Computed values

compound; symmetry; system; method; result; experimental value
barium nickel fluoride (BaNiF6); R-3m, no. 166; (0001) plane strained biaxially by +4.5%; DFT-PBEsol; average in-plane normal stress (+ tensile, − compressive) 3.127 GPa; -
Y6Si2PTe3; C2/m, no. 12; (001) plane strained biaxially by +1%; DFT-r2SCAN; "unit cell dimension a 18.81 angstrom; b 4.243 angstrom; unit-cell edge length c 8.526 angstrom; density 5.077 g/cm^3; mean NN distance 2.937 angstrom; shortest center-to-vertex distance in the Si coordination polyhedron 2.852 angstrom"; -
Y-Ag-Mg-Ga compound Y2Ag2MgGa2; P1, no. 1; Cm atomic arrangement; DFT-PBEsol; V/N 20 A^3/atom; -
Ti2Co2Pd2GaAl; P-4m2; -; AM05; magnetization M 0.1 μ_B/atom; -
strontium vanadium oxide (Sr3V2O8); C2, no. 5; -; DFT-HSE06; theoretical electronic band gap 5.2 eV; Sr3V2O8 (R-3m): optical gap 3.75 eV (powder, diffuse reflectance edge)
NaCdInCl6; P312; -; DFT-PBEsol; ΔH_f -1.3 eV per atom; -
Se; C2221; -2% uniaxial strain along [010]; HSE06+D3(BJ); conduction-band effective mass 0.76 m₀; -
cadmium selenide (CdSe); P4_2/mnm, no. 136; (100) plane strained biaxially by +4.5%; Stillinger-Weber (force field); V/N 31 A^3/atom; unstrained CdSe (P63mc): volume 28.05 Å³/atom (diffraction)
barium titanium tin oxide (Ba2TiSnO6); P4/mmm, no. 123; -; DFT-r2SCAN; V/N 13 A^3/atom; -
cadmium mercury zinc selenide (CdHgZnSe3); P3m1, no. 156; -; DFT-PBEsol; V/N 26 A^3/atom; -
Fe-Pd-Ni compound Fe2Pd2Ni5; C2/m, no. 12; (010) plane strained biaxially by +3%; DFT-PBEsol; "largest Fe–ligand distance in the first coordination shell 2.723 angstrom; strain perpendicular to the (010) plane -4.024 %"; -
C6H16ClN; P31c, no. 159; -; r2SCAN+D3(BJ); V/N 8 A^3/atom; volume 8.60 Å³/atom (120 K, diffraction)
AuC6F5; Cmcm; -; DFT (LDA); conduction-band effective mass 0.88 m₀; -
thallium manganese fluoride (TlMnF6); R-3, no. 148; -; PBEsol+SOC; "density of states N(E) averaged over approximately E_F ± 0.2 eV 0.372 states/eV per atom; largest local spin magnetic moment μ_spin 2.769 Bohr magnetons; largest magnitude of the atomic orbital moment μ_L 0.024 Bohr magnetons"; -
Cd2Hg4S3Se3; Cm, no. 8; (100) plane strained biaxially by -1.6%; PET-MAD-S 1.6 (machine-learned potential); "energy difference ΔE with respect to the unstrained lattice 1.560 meV/atom; average in-plane normal stress (+ tensile, − compressive) -0.569 GPa"; -
Sr2Cr2O5; Pmmm; spins alternating (001) planes; r2SCAN-L; V/N 13 A^3/atom; -